According to DFT (PBE), GeO₄Si in I4̄ (remark: doubtful: it includes the strain energy of another functional's geometry) has a heat of formation of -2.10 eV atom⁻¹.
At the MACE-MPA-0 (machine-learned potential) level, rock-salt ScSb in Fm-3m shows an average volume per atom of 25.6 A^3/atom. In the lab, ScSb (Fm-3m) shows a volume of 24.87 Å³/atom (diffraction).
According to DFT (r2SCAN), HfTaN2 in P-6m2 has a density of states N(E) averaged over approximately E_F ± 0.2 eV of 0.318 states/eV per atom, a mean magnitude of the group velocity on the Fermi surface of 4.999 10⁵ m/s, an unscreened plasma energy averaged over polarisation directions of 4.471 eV, a basal-plane Drude plasma energy ħω_p of 3.651 eV, a ħω_p,c of 5.772 eV and a ρ × λ (directional average) of 13.46 10⁻¹⁶ Ω m².
At the AM05 level, V in Im-3m shows a density of states N(E) averaged over approximately E_F ± 0.4 eV of 1.627 states/eV per atom.
According to MS2, cubic K3Bi in Fm-3m has a computed min. direct gap of 0.541 eV.
At the DFT (PBEsol) level, ZnO (zinc monoxide) ((0001) in-plane biaxial strain of -0.5%) shows a K_0 of 150 GPa. Experiment gives unstrained ZnO (hexagonal, P63mc) a bulk modulus of 143 GPa (293 K, polycrystal average from single-crystal data).
At the GW (G0W0 from LDA) level, zinc-blende BP in F-43m shows a computed min. direct gap of 4.298 eV. As measured, BP (F-43m) has a smallest direct gap of 4.25 eV (film, photo- and electroreflectance).
At the DFT (PBEsol) level, CaMg₂Sb₂ in P3̄m1 ((0001) in-plane biaxial strain of -0.5%) shows an ε_⊥ (normal to the (0001) plane) of 0.334 %.
At the DFT (r2SCAN) level, CdAl₂S₄ (cadmium aluminum sulfide) in Fd3̄m (in the unit cell of ZnAl₂S₄) shows a direction-averaged hole mass m_h (harmonic mean) of 0.464 m_e.
At the DFT (PBEsol) level, w-boron nitride in P6₃mc ((112̄0) in-plane biaxial strain of +0.8%) shows an average volume per atom of 6.0 A^3/atom. Measurements on unstrained BN (F-43m) find a volume of 5.91 Å³/atom (diffraction).
According to DFT (PBEsol), α-elemental magnesium (at p = 2 GPa) (remark: doubtful) has a linear thermal expansion coefficient parallel to the c axis at 300 K of 21.57 ppm/K. Experimentally, Mg (P63/mmc) at ambient pressure has a linear thermal expansion coefficient of 26 10⁻⁶/K (along c, 293 K).
According to DFT-LDA, MgGeN₂ (magnesium germanium nitride) in I4̄2d has a lowest optical phonon frequency at Γ (imaginary shown as negative) of 253.3 1/cm, an average high-frequency dielectric constant of 5.015, a direction-averaged n(0) of 2.239 and a Δn (n_e − n_o) of 0.082.
At the DFT (PBEsol) level, half-Heusler FeSbTa in F4̄3m shows an elastic constant C44 of 80.89 GPa, a VRH Poisson's ratio of 0.287, a longitudinal sound speed in the polycrystalline material of 5.243 km s⁻¹, a S-wave velocity of the polycrystalline material of 2.865 km s⁻¹ and a θ_D from the mean sound velocity of 369.8 K.
At the DFT (PBEsol) level, TiP-type zirconium monoarsenide in P6₃/mmc ((0001)-plane biaxial strain: +3.6%, cell clamped out of plane) shows a mean nearest-neighbour distance of 2.740 Å, a smallest first-neighbour distance of zirconium of 2.706 Å and a d_max from Zr to its first coordination shell of 2.843 Å.
At the DFT (PBEsol) level, rutile germanium(IV) oxide shows an average volume per atom of 9.4 A^3/atom. When GeO2 (P42/mnm) is measured, the volume is 9.21 Å³/atom (diffraction).
At the DFT (PBEsol) level, C₂HfNb in P4/mmm shows a ρ × λ (directional average) of 9.954 10⁻¹⁶ Ω m², a resistivity–mean free path product in the basal plane of 10.50 10⁻¹⁶ Ω m², a product of resistivity and electron mean free path along the c direction of 9.011 10⁻¹⁶ Ω m², a VRH Poisson's ratio of 0.202, a longitudinal sound speed in the polycrystalline material of 7.318 km s⁻¹ and a S-wave velocity of the polycrystalline material of 4.474 km s⁻¹.